DFT results

Within GGA-PBEsol, Ag$_{11}$CdY$_6$Sr$_{12}$ (space group Amm2, No. 38) is found to have a density of states within about 0.4 eV of the Fermi level of 0.910 states/eV per atom.
RhPd$_3$Ca$_2$Ge$_2$P$_2$ (space group C2, No. 5) was studied in r²SCAN, where its volume equals 17 Å³/atom.
Ba2IrO3 (space group Immm) was studied in GGA-PBEsol, where its density of states within about 0.2 eV of the Fermi level equals 0.256 states/eV per atom.
Within r²SCAN, a neutral missing O atom (v$_\text{O}$) (site 3 of 4) in Zn$_3$CdO$_4$ (space group P2$_1$, No. 4) (32-atom cell) is found to have a calculated widest gap near the Fermi level of 1.791 eV and a calculated gap between filled and empty levels of 1.791 eV. Experimentally, Zn3CdO4 (alloy, P63mc) has a band gap of 2.46 eV (film, near-band-edge luminescence).
Within HSE06, a neutral interstitial O atom (O$_\text{i}$) in AgIrRu$_6$ (space group P4/mmm, No. 123) (32-atom cell) is found to have a density of states within about 0.4 eV of the Fermi level of 0.836 states/eV per atom.
Sr2Pt4AlGe3 (space group P-4m2) was studied in r2SCAN+SOC, where its density of states within about 0.4 eV of the Fermi level equals 0.513 states/eV per atom.
A neutral P-on-Sn antisite in BaPd4SnP2 (space group P4/mmm) (32-atom cell) was studied in r²SCAN, where its density of states within about 0.4 eV of the Fermi level equals 0.548 states/eV per atom.
Within GGA-PBEsol, ZnCd$_6$Se$_3$Te$_4$ (space group Cm, No. 8) is found to have an energy of formation of -0.5 eV/atom.
P incorporated on the O sublattice (P$_\text{O}$) (next to 1 Nb and 2 Sc) in wolframite-type scandium niobate (space group P2/c, No. 13) (1 in 16) was studied in HSE06 (remark: doubtful), where its calculated widest gap near the Fermi level equals 1.360 eV. Experimentally, ScNbO4 (P2/c) has an optical gap of 4.8 eV (from a fit with excitons, not a Tauc plot, at room temperature, by diffuse reflectance, on a powder).
Within BEEF-vdW, the (100) surface of CaMgIn (space group P4/nmm) (17.8 Å film) is found to have a work function of 3.5 eV.
A neutral interstitial H atom (H$_\text{i}$) in PdBaN (space group P4$_2$/mmc, No. 131) (24-atom cell, from the pure elements) was studied in PET-OMAD-S (machine-learned potential), where its defect formation energy equals 0.1 eV.
Within HSE06, Zn substituting for Al in NbAuAl (space group P-6m2) (1 in 12) (remark: doubtful: it includes the strain energy of another functional's geometry) is found to have a substitution energy of 0.6 eV.